Computed values

- PdSb2 in Pa-3: PET-OMAD-S (machine-learned potential) B$_0$ 95 GPa
- AlB2-type niobium diboride in P6/mmm, no. 191: PET-OMAD-S (machine-learned potential) B$_0$ 253 GPa
- cubic YCu in Pm$\bar{3}$m, no. 221: r2SCAN meta-GGA B$_0$ 75 GPa [experimental value: bulk modulus = 70.1 GPa (single crystal, from measured single-crystal elastic constants)]
- tetragonal SrCu$_2$Si$_2$ in I4/mmm, no. 139: PET-OMAD-S (machine-learned potential) B$_0$ 86 GPa
- CsLi3F4 in Pm-3m: GGA-PBEsol B$_0$ 38 GPa
- NaYS2 in R-3m, at 2 GPa: GGA-PBEsol B$_0$ 58 GPa
- TaMoN2 in P63/mmc: PET-OMat-S (machine-learned potential) B$_0$ 356 GPa
- cubic Li$_4$H$_3$I in Pm$\bar{3}$m, no. 221: GGA-PBEsol B$_0$ 26 GPa
- tetragonal GaB$_2$N$_2$P in I$\bar{4}$m2, no. 119, +3.6% biaxial strain in the (001) plane: GGA-PBEsol B$_0$ 177 GPa
- wurtzite InN in P63mc, +1.2% biaxial strain in the (0001) plane: GGA-PBEsol B$_0$ 127 GPa [experimental value: unstrained InN (wurtzite, P63mc): bulk modulus = 139 GPa (X-ray)]
- hcp scandium in P6$_3$/mmc, no. 194: PET-MAD-S 1.6 (machine-learned potential) B$_0$ 48 GPa [experimental value: bulk modulus = 57 GPa (293 K, adiabatic)]
- BeZnS2 in P-4m2: GGA-PBEsol B$_0$ 88 GPa